## rock-salt TiN (Fm-3m), (110) surface, 10.5 Å film
PBE results
specific surface energy: 2.66 J/m^2

## WPdSi (#42)
PBE results
density ρ: 12.15 g/cm3
mean NN distance: 2.562 angstrom
mean separation ⟨d⟩ between palladium and its 10 closest neighbors: 2.757 angstrom

## HfZr3CN3 (#156), B replacing C, 1 in every 4 substituted
PET-MAD-S 1.6 (machine-learned potential) results
ΔE_sub: 1.32 eV

## GaAlO3 (R-3), (0001) surface, 13.3 Å film
HSE06@PBE results
VBM depth below vacuum: 7.93 eV

## Ba2LaNbO6(010) surface (#12), 6.1-Å-thick slab
PET-MAD-S 1.6+D3(BJ) (machine-learned potential) results
specific surface energy: 1.19 J/m^2

## rock-salt AgCl (Fm-3m), (001) surface, 14.0 Å film
PBE results
conduction band minimum below the vacuum level: 4.51 eV
observed: AgCl (Fm-3m): electron affinity = 3 eV

## GeSb2Te4 (R3m)
LDA results
remark: doubtful: it includes the strain energy of another functional's geometry
enthalpy of formation: -0.09 eV/atom
observed: GeSb2Te4 (layered tetradymite-like, R-3m): formation enthalpy = -0.1172 eV/atom (298 K, silver-saturated, extrapolated from 455-505 K, EMF of galvanic cells)

## ordered W0.5Mo0.5S1.5Se0.5 (#8), free-standing 2D crystal, thickness of 2 layers
HSE06@PBE results
remark: doubtful
conduction band minimum below the vacuum level: 4.16 eV

## 2H-silicon carbide(10-10) surface, 10.7 Å layer with hydrogen surface passivation
PBEsol+D3(BJ) results
computed E_gap: 2.61 eV
observed: bulk SiC (2H, P63mc): band gap = 3.2 eV

## Y2InGa9N12 (P1)
PBE results
alloy formation enthalpy from the Pm parent compounds InGa3N4 and YGa3N4: -0.835 meV per atom

## WPtNi (Imm2), (010) surface, 9.4 Å film
PBE results
vacuum work function: 4.93 eV

## α-cristobalite GeO2 (P41212), Si substituting for Ge, 1 in 8
PBEsol results
a: 4.978 angstrom
c: 7.116 angstrom
average distance from the dopant site to its 4 nearest neighbors: 1.630 angstrom
change in cell volume per atom: -0.344 %

## BiSbTe3 (#11), free-standing 2D crystal, 1 ML
LDA results
conduction band minimum below the vacuum level: 4.58 eV

## anti-CdI2-type dititanium oxide(10-11) surface, 11.4-Å-thick slab
MACE-MPA-0 (machine-learned potential) results
specific surface energy: 1.59 J/m^2

## InGaAlAs3 (P3m1), (11-20) surface, 4.2 Å film
PBE results
specific surface energy: 0.42 J/m^2

## Pb2SnSSe2(11-20) surface (#156), 8.6-Å-thick slab
LAK results
remark: doubtful: it includes the strain energy of another functional's geometry
specific surface energy: 0.14 J/m^2

## cubic Laves phase EuAl2, neutral antisite Al on the Eu sublattice, 24 atoms/cell
PBEsol results
mean density of states in a window of roughly ±0.4 eV centred on E_F: 1.297 states/eV per atom
spin polarization near the Fermi level: 60.58 %
total magnetization of the cell: 48.93 μB
maximum site-projected spin moment: 6.524 μB

## m-zirconium dioxide(010) surface, 10.4-Å-thick slab
PBEsol results
computed E_gap: 2.07 eV
observed: bulk ZrO2 (P21/c): band gap = 5.5 eV

## Pt3TeSe5 (#8), neutral antisite Te on the Se sublattice (site 3 of 5), 27 atoms/cell
PBE+D3(BJ) results
mean outward NN displacement Δr around the defect: 0.045 angstrom
largest displacement of a host atom: 0.057 angstrom

## IrPtCoAl3(110) surface (#99), 4.1-Å-thick slab
PBE results
mean density of states in a window of roughly ±0.2 eV centred on E_F: 1.050 states/eV per atom

## Ag9Ga2Sn (#164)
MS2 results
mean density of states in a window of roughly ±0.4 eV centred on E_F: 0.313 states/eV per atom

## ordered In0.8Al0.2P0.2As0.8(11-20) surface (#160), 8.6-Å-thick slab
PBE results
mean NN distance: 2.570 angstrom
film thickness measured between the outermost atomic centers: 7.204 angstrom
minimum interatomic distance: 2.455 angstrom

## NaAgClBr (#160), Pb replacing Ag, 14.3% Pb substitution
PBE results
a: 4.196 angstrom
c: 20.19 angstrom
average distance from the dopant site to its 6 nearest neighbors: 2.992 angstrom
change in cell volume per atom: 5.196 %

## SnSeS (P1), sheet, 2 layers
HSE06@PBE results
computed lowest direct bandgap: 1.773 eV